Computed values

Crystal  Symmetry  Case  Theory  Remark  Result  measured
post-perovskite magnesium metagermanate  Cmcm  -  GGA-PBEsol  -  computed largest gap near EF 2.769 eV; computed electronic gap between occupied and empty levels 2.769 eV  MgGeO3 (Pbca): optical gap = 5.68 eV (polycrystal, 295 K, diffuse reflectance)
ScIn2AlN4  Amm2  Hf substituting for Sc, 1 in 4  optB86b-vdW  -  computed largest gap near EF 1.213 eV; computed electronic gap between occupied and empty levels 0.000 eV  -
AuCa₆Pt₅  Immm  Oᵢ (q = 0) center, 24-atom cell, from the pure elements  r²SCAN  -  formation energy -2.91 eV  -
argutite (germanium(IV) oxide)  -  -  MGGAC  -  median photon energy hν for optical transitions 12.15 eV  -
AsGa₄N₃  Pm  Sb_As center, 1 in 4  HSE  doubtful: it includes the strain energy of another functional's geometry  substitution energy E_sub 2.18 eV  -
PSe₄Y  P1̄  2D slab, 2 layers  HISS  -  computed minimum direct band gap 2.510 eV  -
HfIrSn  F4̄3m  (110) surface, 4.5 Å film  mBEEF  -  E_vac − EF 4.42 eV  -
AuCu3-type GaPu₃  -  (111) surface, 10.3 Å film  r²SCAN  not the ground state  net spin moment 4.37 μB per atom  -
CuMg₄Rh  I422  -  WC  -  density of states within about 0.2 eV of the Fermi energy 0.236 states/eV per atom  -
germanium disulphide  P4₂/nmc  C_S center, 1 in 16  r²SCAN+D3(BJ)  -  substitution energy E_sub 4.62 eV  -
Cd2HgS3  Cmc21  -  vdW-DF2  -  computed band gap 0.68 eV  -
Cd₃LiO₄Rb  Cm  (010) surface, 3.7 Å film  GGA-PBEsol  -  ionization energy 3.65 eV  -
Cr₄W  I4/m  -  GGA-PBEsol  -  atomic volume 12.2 Å³/atom  -
HSe₂V  -  Va_H (q = 0) center in a sheet, 48-atom cell  PBEsol+SOC  -  net spin magnetisation per cell 1 μB; maximum spin magnetic moment on a single atom 0.320 μB; largest magnitude of the atomic orbital moment μL 0.006 μB  -
Cu₂P₃Y₂  P1̄  P_Cu (q = 0) center (site 2 of 2), 28-atom cell, from the pure elements  PET-OMat-S (machine-learned potential)  -  formation energy 2.15 eV  -
Ti2TaNi2Al5  P4/mbm  -  PBEsol+DMFT  -  largest screened d-shell local moment in the paramagnetic phase 0.172 μB; maximum instantaneous local moment of a d shell 1.629 μB; mass enhancement m*/m 1.149  -
BiTeSe4  P2/m  sheet, 4 layers  optB86b-vdW  -  E_vac − EF 5.78 eV  -
AuHfNb  P4/nmm  -  SevenNet-0 (machine-learned potential)  -  enthalpy of formation -0.38 eV per atom  -
CsGaHg₂Te₄  I222  (001) surface, 4.7 Å film  rMS-RPBEl  -  computed band gap 2.31 eV  -
NiO₄Zn₃  Cmmm  -  LDA  not the ground state  net spin moment 0.25 μB per atom  -
lithium manganese dioxide  Fddd  Cd_Li center, 1 in 8  r²SCAN  -  net spin magnetisation per cell 1 μB; maximum spin magnetic moment on a single atom 4.254 μB  -
AgNCO  P21/m  sheet, 1 layer  HISS  -  ionization energy 8.42 eV  -
InGa3Al4Se8  P3m1  -  HSE06+D3(BJ)  -  computed largest gap near EF 1.306 eV; computed electronic gap between occupied and empty levels 1.306 eV  -
Ge₆Ir₇Ti₄  Im3̄m  Ge_Ti (q = 0) center, 34-atom cell, from the pure elements  r²SCAN  -  formation energy 3.23 eV  -